ZrO2 (space group Pca21), (100) surface, 5.3 Å film by LDA -> electron affinity (EA) 4.1 eV; vs experiment: ZrO2 (phase not stated): electron affinity 2.5 eV
BiTaO4 (space group I41/amd), (110) surface, 5.3 Å thick layer by HSE06@PBE -> electron affinity (EA) 3.9 eV
In2AlAs3 (space group I-4m2), (100) surface, 6.3 Å thick layer by PBEsol -> electron affinity (EA) 4.8 eV
Sb2Se2Te (space group R3m), sheet, 3 layers by optB88-vdW (remark: doubtful) -> electron affinity (EA) 5.5 eV
LiMgH3 (space group R3c), (11-20) surface, 7.4 Å film by r2SCAN -> electron affinity (EA) 2.2 eV
3R-MoTe2, freestanding sheet, 1 ML by LDA -> electron affinity (EA) 3.9 eV; vs experiment: MoTe2 (P63/mmc): electron affinity 4.14 eV (film, 5.6 nm, UPS valence edge combined with the Tauc gap)
TiZrSnS6, freestanding sheet by HSE06 -> electron affinity (EA) 5.3 eV
Sr2HfTiO6 (space group I4/m), (100) surface, 8.5 Å thick layer by PBE -> electron affinity (EA) 3.1 eV
K4BePAs (space group R3m), (11-20) surface, 14.2 Å film by HSE06 -> electron affinity (EA) 2.0 eV
Ba2CdAs2 (space group Cmc21), (100) surface, 4.6 Å thick layer by PBEsol -> electron affinity (EA) 1.6 eV
anhydrite (CaSO4), (100) surface, 10.5 Å thick layer by r2SCAN+D3(BJ)-ATM -> electron affinity (EA) 1.3 eV
Hf2TiS6 (space group C2/m), freestanding sheet, 1 ML by LDA -> electron affinity (EA) 5.9 eV
1T-PtTe2, (10-10) surface, 3.5 Å thick layer by PBEsol -> electron affinity (EA) 4.3 eV
GaAlP2 (space group R3m), (11-20) surface, 5.8 Å thick layer by PBE -> electron affinity (EA) 5.1 eV
SnGe (space group P63mc), (10-10) surface, 11.2 Å film, hydrogen-capped by LDA -> electron affinity (EA) 4.2 eV
Hf2ZrSe6 (space group C2/m), freestanding sheet, 2 monolayers by PBE+D3(BJ) -> electron affinity (EA) 5.1 eV
GaNbO4 (space group I-4m2), (100) surface, 7.6 Å film by r2SCAN -> electron affinity (EA) 4.1 eV
t-HfO2, (100) surface, 5.4 Å thick layer by PBE -> electron affinity (EA) 2.2 eV; vs experiment: HfO2 (phase not stated): electron affinity 2.5 eV
Sn3ZnO4 (space group Pmm2), freestanding sheet, 1 ML by LDA (remark: doubtful) -> electron affinity (EA) 2.7 eV
Zn2SSe (space group R3m), (11-20) surface, 5.9 Å thick layer by PBE -> electron affinity (EA) 3.7 eV
MgZn3O4 (space group P3m1), (11-20) surface, 8.2 Å film by r2SCAN+rVV10 -> electron affinity (EA) 3.9 eV
PtS2 (space group P-3m1), sheet, 2 layers by HSE03 -> electron affinity (EA) 4.7 eV
Cs2LiVS4 (space group Fddd), (100) surface, 7.3 Å thick layer by PBEsol -> electron affinity (EA) 3.9 eV
YAlO3, slab cut parallel to the (11-20) plane, thickness ≈ 11 Å, indices referred to the ordered cell, S substituted for the outermost O by PBE -> electron affinity (EA) 4.2 eV
zircon-type YVO4, (110) surface, 7.5 Å thick layer by RPBE -> electron affinity (EA) 4.6 eV
β-GaS (space group P63/mmc), freestanding sheet, 2 monolayers by PBE+rVV10L -> electron affinity (EA) 3.9 eV
cubic BaCl2 (space group Fm-3m), (110) surface, 12.9 Å film by HSEsol -> electron affinity (EA) 1.2 eV
Sn2Ge2SeTe3 (space group Pm), freestanding sheet, 2 monolayers by rev-vdW-DF2 (remark: doubtful) -> electron affinity (EA) 3.8 eV
In2PAs (space group R3m), (11-20) surface, 4.3 Å thick layer by PBE -> electron affinity (EA) 3.6 eV
vacancy-ordered double perovskite Rb2TeCl6, (111) surface, 12.2 Å thick layer by LDA -> electron affinity (EA) 3.7 eV
MgZnO2 (space group R-3m), (10-10) surface, 3.5 Å thick layer by HSE06@PBE -> electron affinity (EA) 3.9 eV
beta-Si3N4 (space group P63/m), (0001) surface, 7.3 Å thick layer by HSEsol -> electron affinity (EA) 3.5 eV; vs experiment: Si3N4 (amorphous): electron affinity 2.1 eV